Calculated properties

formula, symmetry, case, method, remark, result, lab value
BaPdSb2, "Cmcm, No. 63", -, r2SCAN meta-GGA, doubtful, density of states within about 0.2 eV of the Fermi energy 0.300 states/eV per atom, -
BaMg3, "P6_3/mmc, No. 194", -, r2SCAN+rVV10, -, V/N 33.8 Å³ per atom, -
RhNiP (10-10) surface, "P-62m, No. 189", 10.2 Å film, r2SCAN+rVV10, -, work function Φ 5.04 eV, -
Pd6AlSn2, "P-62m, No. 189", "zinc at the tin position, 25% Zn", DFT (PBEsol), -, density of states within about 0.4 eV of the Fermi energy 0.417 states/eV per atom, -
MoNi2, -, "(001) film, about 8 Å thick ({0001} on the underlying hexagonal axes), with Pd for the outermost Ni", DFT (PBEsol), "doubtful: the average over energy may be far from the value at the Fermi level itself, and can even change the other way", density of states within about 0.2 eV of the Fermi energy 0.917 states/eV per atom, -
potassium tantalate, "Pm-3m, No. 221", "strontium at the potassium position, 7.14% Sr", EV93, -, calculated maximum gap around the Fermi energy 2.535 eV; calculated occupied-unoccupied gap 0.000 eV, "undoped KTaO3 (Pm-3m): band gap 3.6 eV (powder, diffuse reflectance absorption spectroscopy)"
ordered AlAs0.4Sb0.6 (010) surface, "Cm, No. 8", 8.4 Å film, r2SCAN meta-GGA, -, surface formation energy 0.67 J/m^2, -
L12 TiAl3, Pm-3m, "Ru substituting for Ti, 11.1% Ru", GAM, -, density of states within about 0.4 eV of the Fermi energy 0.557 states/eV per atom, -
HfSi2C3, "P3m1, No. 156", "tantalum at the silicon position (site 3 of 4), 1 in 16", DFT (PBEsol), doubtful: the result may have an error that comes from the set-up or the analysis, largest on-site spin moment 0.057 μB, -
Al6C3N2, "R-3m, No. 166", "iridium at the aluminum position (next to 1 N), 1 in 24", r2SCAN+D3(BJ)-ATM, "doubtful: the moment doesn't fit the electron count, so bands are partly filled on this k-mesh", total spin magnetic moment of the cell 0.995 μB; largest on-site spin moment 0.312 μB, -
Ca2N2S (010) surface, "C2/c, No. 15", 7.7 Å film, r2SCAN meta-GGA, -, surface formation energy 0.76 J/m^2, -
Cu3AgP4Se4, "Pm, No. 6", -, HSE06 hybrid DFT, -, calculated energy band gap 0.00 eV, -